We ran r2SCAN+U on Li3UF6 (C2/m) (remark: the magnetic order is undecided) and found that its net magnetic moment μ is 0.30 Bohr magnetons per atom.

When AgGaAl4 (Cmcm) is calculated with optB86b-vdW, the ρ is 4.72 g/cm^3, the decomposition energy (negative if stable) is 36 meV/atom and the D(EF) is 0.34 per eV per atom.

When Zn3Ge2Te5 (R3m) is calculated with r²SCAN, the calculated Kane energy EP of the lowest direct interband transition is 1.36 eV.

We ran r²SCAN on Nd6YGa (P4/mmm) (remark: 4f moments left out) and found that its net magnetic moment μ is 0.00 Bohr magnetons per atom.

When TiNb2Se (P4/nmm) (spin-orbit: if heavy) is calculated with linear response in r2SCAN, the electron-phonon mass enhancement parameter λ is 0.62.

When NiO2 (Fd-3m) (temperature: 300) is calculated with r2SCAN+U, the lattice thermal conductivity along the most conductive direction at 300 K (BTE, r2SCAN+U) is 96.01 W/m-K, the average κL at 300 K without isotope scattering (r2SCAN+U, phonon BTE) is 106.67 W/m-K, the relative weight of four-phonon processes in the scattering of heat-conducting phonons at 300 K (r2SCAN+U Boltzmann transport) is 2.0 %, the MFP above which phonons contribute half of κL at 300 K from the Boltzmann transport equation with r²SCAN+U is 199.4 nm, the r2SCAN+U phonon thermal conductivity in the a direction at 300 K from Boltzmann transport theory is 96.01 W/m-K and the lattice contribution to the thermal conductivity along b at 300 K (Peierls–Boltzmann equation, r2SCAN with a Hubbard U correction) is 96.01 W/m-K.

When the (100) surface of Sr6Sn2N (Fm-3m) is calculated with r²SCAN, the surface energy per unit area is 0.67 J m-2.

We ran HSE on schafarzikite-type ZnSb2O4 and found that its calculated minimum direct band gap is 3.68 eV.

We ran r2SCAN+U on Cu2V2O7 (Fdd2) and found that its average volume per atom is 12.8 Å^3/atom. Experimentally, Cu2V2O7 (Fdd2) has a volume of 12.71 Å³/atom (diffraction).

We ran r²SCAN on pyrochlore Y2Ti2O7 and found that its ρ is 4.98 g/cm^3, its decomposition energy (negative if stable) is 9 meV/atom and its crystal binding energy relative to isolated atoms is 7.05 eV/atom. In experiments on it, the density is 5.03 g/cm³ (pyrochlore, directly measured density).

When the (0001) surface of SiC (P63) is calculated with r²SCAN (remark: may be polar), the surface energy per unit area is 2.12 J m-2. As measured, SiC (phase not stated) has a mean surface energy of 2.8 J/m² (ceramic).

When Ca5SnBr4 (I4/m) is calculated with r2SCAN, from the Fermi surface, the average unscreened plasma frequency is 3.01 eV.

When CuO (I41/acd) is calculated with r2SCAN+U, the calculated Kane energy EP of the lowest direct interband transition is 0.00 eV, the calculated energy of the absorption threshold above the fundamental gap is 0.20 eV, the birefringence (λ = 589 nm) is 1.648 and the refractive index n (λ = 589 nm) is 4.35. When CuO (tenorite, C2/c) is measured, the size of the birefringence is 0.54 (single crystal) and the refractive index is 2.63 (at 589 nm).

When MgScTi6N8 (Fm-3m) is calculated with r²SCAN, the average volume per atom is 9.7 Å^3/atom.

When La3YNi2TiSnO12 (P21/m) is calculated with a learned potential, harmonic, on a structure that the potential relaxed and DFT didn't, the lowest zone-center optical phonon frequency (MLIP, imaginary shown as negative) is 44 cm^-1, the highest Γ-point phonon frequency without LO-TO splitting (machine-learning potential) is 724 cm^-1, the MLIP-predicted frequency of the softest cell-doubling mode (negative for an unstable mode) is 36 cm^-1, the most negative phonon frequency (MLIP, 0 if no imaginary modes) is 0 cm^-1, the highest phonon frequency from a machine-learned interatomic potential is 725 cm^-1 and the mean phonon frequency ⟨ω⟩ (MLIP) is 326 cm^-1.

When PtSiS3 (C2/m) (wavelength: 355, thickness: 2000, diameter: 50, bias: 3, gap: HSE06, bands: semilocal, electron mobility: 300) is calculated with HSE06, with r2SCAN's spin-orbit correction (remark: with an input set by hand), the calculated absorber energy bandgap (Eg) in the photodiode is 2.65 eV.